Simulation summary

In the lab, SrCuO2 (P4/mmm) shows a = 3.928, c = 3.433 Å. In the lab, SrCuO2 (Cmcm) shows a density of 5.32 g/cm³ (single crystal, X-ray density). At the DFT-r2SCAN level, infinite-layer SrCuO2 in P4/mmm shows a lattice parameter a of 3.915 Å, a c-axis lattice parameter of 3.453 Å, a density of 5.745 g/cm^3, an average distance from each atom to its closest neighbor of 2.121 Å and an avg. distance from Sr to its 8 NNs of 2.610 Å.

According to DFT-r2SCAN, trigonal ZrPdAs in P31m has a lattice parameter a of 6.727 Å and a c-axis lattice parameter of 3.967 Å.

At the DFT-r2SCAN level, substitutional Cd on the Cu site in monoclinic YCu2O4 in C2/c (1 out of 8) shows a lattice parameter a of 7.806 Å, a unit-cell edge length b of 9.625 Å, a c-axis lattice parameter of 5.622 Å, an average bond length at the dopant site (4 nearest neighbors) of 2.188 Å and a ΔV/V (per-atom volumes) of 2.840 %.

At the DFT-r2SCAN level, substitutional W on the Ta site (site 4 of 4) in trigonal Ta4Cr2C3 in P3m1 (1 out of 16) shows a lattice parameter a of 3.039 Å, a c-axis lattice parameter of 13.96 Å, an average bond length at the dopant site (3 nearest neighbors) of 2.139 Å and a ΔV/V (per-atom volumes) of -0.530 %.